First-principles data

crystal & symmetry & case & method & result & experiment \\
\hline
Ba$_3$Sn$_2$TiO$_9$ & P4/mmm, #123 & - & DFT-HSE06 & calculated minimum direct band gap 3.264 eV & - \\
MoP & P63/mmc & started as NiAs type & DFT-PBEsol & volume 14.1 Å³/atom & MoP (P-6m2): volume = 14.35 Å³/atom (diffraction) \\
In$_4$GaNAs$_4$ & I4mm, #107 & - & SevenNet-l3i5 (machine-learned potential) & volume 21.8 Å³/atom & - \\
VNiCu & Imm2, #44 & - & WC & total density of states (TDOS) at E$_F$ 0.683 states/eV per atom; mean carrier speed at the Fermi energy 3.539 10⁵ m/s & - \\
TaNi$_3$Cu$_3$Ga & Pmmm, #47 & under an applied pressure of 8 GPa & DFT-PBEsol & ΔV/V -3.694 % & - \\
MgSc & Pm-3m, #221 & lattice parameters set to MgEr values & DFT (LDA) & density of states within about 0.2 eV of the Fermi energy 1.416 states/eV per atom; mean carrier speed at the Fermi energy 2.885 10⁵ m/s & - \\
Cd$_3$GeS$_4$ & R3m, #160 & - & DFT-r2SCAN & ΔH$_f$ -0.59 eV/atom & - \\
CsFeS2 & Immm & +1.5% uniaxial strain along [010] & PBE0 & calculated band gap 3.41 eV & - \\
WGeNi & I4mm & - & SevenNet-l3i5 (machine-learned potential) & frequency of the lowest Γ-point optical mode (negative values denote imaginary frequencies) 63.01 1/cm & - \\
GaAl$_6$P$_7$ & R3m, #160 & - & MACE-MPA-0+D3(BJ) (machine-learned potential) & G$_H$ 43.05 GPa; E$_{VRH}$ 112.8 GPa; c$_{11}$ 169.2 GPa; c$_{12}$ 70.64 GPa; c$_{13}$ 57.58 GPa; c$_{33}$ 180.1 GPa & - \\
Ga$_3$AlAs$_4$ & P-4m2, #115 & under biaxial strain of -1% in the (001) plane & DFT-PBEsol & calculated minimum direct band gap 0.747 eV & Ga0.75Al0.25As (alloy, F-43m): band gap = 1.81 eV (film, 300 K, direct, reflectivity) \\
Ti$_3$SnSe$_8$ & - & sheet & DFT-PBEsol & workfunction 5.28 eV & - \\
Ag2MnSe2O8 & C2/c & - & PBE+U & ΔH$_f$ -1.15 eV/atom & - \\
NbAs (niobium arsenide) & P6$_3$/mmc, #194 & - & DFT (LDA) & density of states within about 0.2 eV of the Fermi energy 0.508 states/eV per atom; mean carrier speed at the Fermi energy 2.650 10⁵ m/s & - \\
AgAuTcCl$_6$ & R3, #146 & - & DFT (LDA) & ΔH$_f$ -0.60 eV/atom & - \\
CoNi2Cu & P2/m & -3.6% biaxial strain in the (010) plane & DFT-PBEsol & calculated band gap 0.00 eV & - \\